Computed values

a dielectric-dependent hybrid + SOC gives a β-(InxGa1−x)2O3 (x = 0.125)/β-Ga2O3 heterostructure, coherently strained to (−201)-oriented β-Ga2O3 (remark: this method failed a lab check: barrier for holes) a VBO (β-In0.25Ga1.75O3 − β-Ga2O3) of 0.145 eV.

r2SCAN+rVV10 with HSE06 band edges gives Pna21 BiInO3(110) on Ima2 Ba2In2O5(100) a VBO (BiInO3 − Ba2In2O5) of -0.335 eV and a CBO (BiInO3 − Ba2In2O5) of 1.32 eV.

r2SCAN+rVV10 predicts that Pna21 BeSiN2(010) on Fm-3m CaO(100) has a work of separation (WoS) of 2.45 J/m², a shortest interatomic distance across the interface of 1.76 Å and an interface dipole of 3.86 eV.

r2SCAN+rVV10 gives Pd(110) (Fm-3m) grown on YFeO3(001) (Pnma) (remark: this method failed a lab check: work of separation) a work of separation (WoS) of 1.96 J/m².

r2SCAN+rVV10 with HSE06 band edges gives the CuInS2(101) (I-42d)/FeAs2(001) (Pnnm) heterojunction a VBO (CuInS2 − FeAs2) of -0.167 eV and a CBO (CuInS2 − FeAs2) of -0.303 eV.

r2SCAN+rVV10 with HSE06 band edges predicts that C2/c ZrMo2O8(001) on P4mm BaTiO3(110) has a VBO (ZrMo2O8 − BaTiO3) of -1.28 eV and a CBO (ZrMo2O8 − BaTiO3) of -0.237 eV.

r2SCAN+rVV10 gives P3121 Te(10-10) on P-3m1 Nd2O2Se(0001) a work of separation (WoS) of 0.392 J/m², a shortest interatomic distance across the interface of 2.72 Å and an interface dipole of 0.125 eV.

DFT-r2SCAN predicts that Lu2MoO6 in C2/c has a cell volume per atom of 12.2 A^3/atom.

r2SCAN+rVV10 gives K(111) (Im-3m) grown on BN(0001) (P6_3/mmc) (remark: this method failed a lab check: work of separation) a work of separation (WoS) of 0.142 J/m².

r2SCAN+rVV10 gives LaSF(001) (P4/nmm) grown on MgGeAs2(110) (I-42d), lattice match 3 a work of separation (WoS) of 0.833 J/m², a shortest interatomic distance across the interface of 2.39 Å and an interface dipole of -0.547 eV.

r2SCAN+rVV10 with HSE06 band edges predicts that a PtSe2/HfNCl heterobilayer (remark: this method failed a lab check: barrier for holes) has a VBO (HfNCl − PtSe2) of -1.63 eV.

In experiments on ScAl3 (Pm-3m), the shear modulus is 68 GPa and the Young's modulus is 164.2 GPa (polycrystal, ultrasonic pulse echo). DFT-r2SCAN gives L12 ScAl3 in Pm-3m a shear elastic modulus of 80 GPa and a Young's modulus E of 188 GPa.

r2SCAN+rVV10 gives Fm-3m Ag(111) on Pm-3m TmAu(110), fit 3 a work of separation (WoS) of 2.18 J/m², a shortest interatomic distance across the interface of 2.76 Å and a work function of Ag minus that of TmAu of 0.895 eV.

r2SCAN+rVV10 with HSE06 band edges gives a ScOBr/Bi2Se3 heterobilayer (remark: this method failed a lab check: barrier for holes) a VBO (Bi2Se3 − ScOBr) of 1.80 eV.

r2SCAN+rVV10 predicts that Pm-3m YMg(100) on Pmna PdP2O6(210) (remark: this method failed a lab check: work of separation) has a work of separation (WoS) of 4.41 J/m².

r2SCAN+rVV10 predicts that Ag3PS4(100) (Pmn2_1) grown on SrMg2Bi2(10-11) (P-3m1) has a work of separation (WoS) of 0.709 J/m², a shortest interatomic distance across the interface of 2.56 Å and an interface dipole of 0.487 eV.